Computed values

## Mg2SiS4 [Fd-3m]
HSE12 results
calculated band gap: 2.56 eV

## ZrTiCu₄In₂ [P4/mmm]
HSEsol results
remark: without LO-TO splitting
highest zone-center phonon frequency: 245 cm⁻¹

## Be2Zn2TeSe3 [Pm], -1% biaxial strain in the (100) plane
optB88-vdW results
energy relative to the unstrained cell: 1.871 meV/atom
mean in-plane stress, positive in tension: -1.405 GPa

## CdZn2Se3 [P3m1], at 1.5 GPa
r²SCAN+rVV10 results
calculated smallest direct gap: 1.365 eV

## Cs₃RbCu₂P₂ [Pm]
r2SCAN meta-GGA results
lowest optical phonon at the zone centre (negative if imaginary): 35.15 cm⁻¹

## CuC₄N₃ [Ima2]
rVV10 results
volume: 14.0 Å³ per atom

## A15 Ta₃Sn
DFT-LDA results
volume: 17.7 Å³ per atom
measured: volume 18.36 Å³/atom (diffraction)

## SrTaP2O8 [C2/m], +1% biaxial strain in the (001) plane
r2SCAN meta-GGA results
lowest optical phonon at the zone centre (negative if imaginary): 41.27 cm⁻¹

## ScZrSnN [P63mc]
MACE-MPA-0 (machine-learned potential) results
lowest optical phonon at the zone centre (negative if imaginary): 61.83 cm⁻¹

## germanium(II) sulfide [P3m1]
optB86b-vdW results
remark: without LO-TO splitting
highest zone-center phonon frequency: 341 cm⁻¹

## Ag₂Al [P-62m]
HSE06 hybrid DFT results
formation energy: -0.08 eV per atom

## calcium monoaluminate [P2₁/m], -2.4% axial strain in the [100] direction
rigid-ion Morse (force field) results
volume: 10.1 Å³ per atom
measured: unstrained CaAl2O4 (P21/c): volume 12.76 Å³/atom (diffraction)